{"formula": "tetragonal CoPt2Ni3Si6", "sg": "P4mm, no. 99", "case": "+1% biaxial strain in (001), no Poisson relaxation", "xc": "PW91", "electronic density of states near the Fermi level (within about 0.4 eV) [states/eV per atom]": 0.281}
{"formula": "hexagonal BaLa2Zr", "sg": "P-6m2, no. 187", "xc": "DFT (PBEsol)", "volume [Å^3/atom]": 33.3}
{"formula": "NaLaZr2O6", "sg": "Cm", "xc": "DFT (PBE)", "remark": "doubtful", "average electron effective mass [m_0]": 0.73}
{"formula": "trigonal SrGeCO", "sg": "P3m1, no. 156", "xc": "MACE-MPA-0 (machine-learned potential)", "remark": "without LO-TO splitting", "highest phonon wavenumber at q = 0 (without LO–TO splitting) [cm-1]": 491}
{"formula": "orthorhombic ordered In0.5Al0.25Ga0.25P0.75As0.25", "sg": "Pmm2, no. 25", "xc": "DFT (r2SCAN)", "calculated band gap [eV]": 1.47}
{"formula": "cubic BaSrHfSnO6", "sg": "F-43m, no. 216", "xc": "LAK", "average electron effective mass [m_0]": 0.37}
{"formula": "tetragonal TaNbN", "sg": "P4/nmm, no. 129", "case": "+1.6% [110] uniaxial strain", "xc": "DFT (PBEsol)", "average Poisson strain [%]": -0.417}
{"formula": "L12 Fe3Pt", "sg": "Pm-3m", "case": "-1% biaxial strain in the (001) plane", "xc": "EAM (force field)", "volume [Å^3/atom]": 11.9, "experiment": "unstrained Fe3Pt (Pm-3m): volume 12.97 Å³/atom (diffraction)"}
{"formula": "tetragonal ordered Sn0.5Ge0.5O2", "sg": "I41/a, no. 88", "xc": "DFT (PBEsol)", "volume [Å^3/atom]": 10.4}
{"formula": "tetragonal RuSn2", "sg": "I4/mcm, no. 140", "case": "pressurized to 20 GPa", "xc": "DFT (PBEsol)", "electronic density of states near the Fermi level (within about 0.2 eV) [states/eV per atom]": 0.560}
{"formula": "hexagonal VTaSe4", "sg": "P-6m2, no. 187", "case": "biaxially strained by -3% in the (0001) plane", "xc": "PBE+D3(BJ)", "perpendicular strain ε⊥ along the (0001) normal [%]": 1.332}
{"formula": "hexagonal CsMnF3", "xc": "DFT (r2SCAN)", "calculated band gap on the k-point mesh, which may exceed the true gap (0 if below 0.1 eV) [eV]": 3.97}